According to PBE, the (110) surface of Ru in Fm-3m (6.7 Å film) has a vacuum work function of 4.44 eV. Experiment gives Ru (hcp, P63/mmc) a work function of 4.8 eV (polycrystal).

At the HSE06@PBE level, the (100) surface of BiSbSe3 in Pnma (film 5.8 angstroms in thickness) shows an ionization potential of 5.73 eV.

According to PBE, Sr2Pb2Bi2AsCl3 in Cm has an average distance between As and its 6 nearest neighbours of 3.194 Å and an average distance between Bi and its 6 nearest neighbours of 3.321 Å.

According to r2SCAN+D3(BJ), a sheet of HgI2-type zinc chloride (layer count 1) has an ionization potential of 8.12 eV.

At the MACE-MPA-0 (machine-learned potential) level, Ag2BiO3 in Pc shows a ΔHf of -0.71 eV atom⁻¹.

At the PBEsol level, Pb2Si4C3Ge3 in Cm shows a V/N of 18.4 A^3/atom.

At the PBE level, stishovite (silica) in P4_2/mnm shows a V/N of 8.0 A^3/atom. As measured, it has a volume of 7.75 Å³/atom (diffraction).

According to PBEsol, the (100) surface of TaIrSi2 in Pmn21 (4.1 Å film) has a calculated Eg of 0.18 eV.

At the PBE level, the (010) surface of Ge2SiN4 in P2_1/m (film 4.6 angstroms in thickness) shows a mean nearest-neighbor separation of 1.742 Å, a slab thickness between the outermost nuclei of 3.736 Å and a shortest interatomic distance d_min of 1.630 Å.

According to MACE-MPA-0 (machine-learned potential), NiCu5 in P4/mmm has a ΔHf of 0.00 eV atom⁻¹.

According to PBE, the (001) surface of Al4GeO8 in C2/m (film 7.6 angstroms in thickness) has a CBM depth below vacuum of 4.84 eV.

At the PBEsol level, calcite-type scandium borate shows a calculated largest spacing between adjacent energy levels near the Fermi level of 4.111 eV and a calculated energy separation between the highest filled and lowest empty states of 4.111 eV.

At the PBEsol level, the (110) surface of α-copper indium diselenide (film 4.1 angstroms in thickness) shows a CBM depth below vacuum of 4.04 eV. When CuInSe2 (I-42d) is measured, the electron affinity is 4.58 eV.

At the r2SCAN level, 1T-FeCl2 in P-3m1 shows a magnetization M of 1.33 Bohr magnetons per atom. When FeCl2 (R-3m) is measured, the saturation moment per atom is 1.467 μB (single crystal, in a saturating field, 4.2 K, saturation magnetisation above the metamagnetic transition).

According to PBEsol, a V_Te^{0} center (next to 2 Ag, 3 Ta and 7 Te) in LiAgTa2Te6 in C2/m (supercell of 30 atoms) has a DOS within ~0.4 eV of EF of 0.325 states/eV per atom.

According to MACE-MPA-0 (machine-learned potential), a neutral N interstitial in La2Pt3AuSi4 in C2 (30-atom cell, from the pure elements) has a defect formation enthalpy ΔHf of 0.23 eV.

According to PET-OMat-S (machine-learned potential), WSiC2 in R3m has a GH of 79.50 GPa, a Hill-averaged Young's modulus of 212.4 GPa, an elastic stiffness coefficient c11 of 336.6 GPa, an elastic stiffness coefficient c12 of 166.4 GPa, an elastic stiffness coefficient c13 of 121.3 GPa and an elastic stiffness coefficient c33 of 460.8 GPa.

According to LDA, a sheet of Si6As5P (remark: doubtful) has an ionization potential of 5.58 eV.

At the WC level, the (0001) surface of rhombohedral Bi in R-3m (7.8 Å film) (remark: doubtful: it includes the strain energy of another functional's geometry) shows a surface energy of 0.28 J/m². As measured, Bi (phase not stated) has a mean surface energy of 0.55 J/m² (523 K).

According to HSE06, the (11-20) surface of AlCu2InO4 in P-3m1 (film 4.7 angstroms in thickness) has a CBM depth below vacuum of 3.74 eV.

According to PBEsol, an I_S center in Y4P2S3 in P-6m2 (1-in-9 replacement) (remark: doubtful: it includes the strain energy of another functional's geometry) has a substitution energy E_sub of 2.11 eV.

According to PBE+D3(BJ), a sheet of ZrGeTe4 in Cmc2_1 (layer count 1) has a calculated lowest direct bandgap of 0.705 eV.

At the PBE level, rock-salt hafnium nitride in Fm-3m shows a lattice parameter a of 4.549 Å. When it is measured, a = 4.52 Å (fcc).

At the vdW-DF-cx level, Sn substituting for Zn in Zn2Al5 in C2/m (under +1.5% of biaxial strain in the (001) plane ({311} on the underlying cubic axes), 1 in 10) (remark: doubtful: it includes the strain energy of another functional's geometry) shows a substitution energy E_sub of 0.29 eV.

At the PBE level, the (100) surface of CoPtGeSi in P2_1 (film 14.4 angstroms in thickness) shows a mean nearest-neighbor separation of 2.374 Å, a slab thickness between the outermost nuclei of 12.86 Å and a shortest interatomic distance d_min of 2.306 Å.

According to PBE0@PBE, ordered GeAs0.5P0.5 in Cm has a calculated Eg of 1.22 eV.

According to LDA, the (100) surface of ordered K0.8Na0.2Cl in C2/m (film 6.4 angstroms in thickness) has a calculated lowest direct bandgap of 3.170 eV.

According to r2SCAN, InAl2P2As in Imm2 has a hole effective mass (harmonic mean over directions) of 0.289 mₑ and a maximum phonon frequency at Γ (simulation cell) of 419.2 cm⁻¹.

According to PBEsol+D3, a Si_Ga center in InGaSeTe in P-6m2 (-0.5% biaxial strain in the (0001) plane (indexed on the ordered cell), 1 in 8) (remark: doubtful: it includes the strain energy of another functional's geometry) has a substitution energy E_sub of 1.47 eV.

At the PBE+D3(BJ) level, a sheet of NbMoSe4 in Cm (2-layer slab) shows a cleaving energy of 0.67 J/m².

At the PET-OMat-S (machine-learned potential) level, Na3BSe2S in Cc shows a speed of sound (shear waves, polycrystal) of 1.872 km s⁻¹ and an elastic-constant Debye temperature TD of 215.2 K.

At the r2SCAN level, a Cu_i^{0} center in InGa4AlSb6 in R3 (24-atom simulation cell, with respect to the elemental phases) (remark: doubtful) shows a defect formation enthalpy ΔHf of 1.56 eV.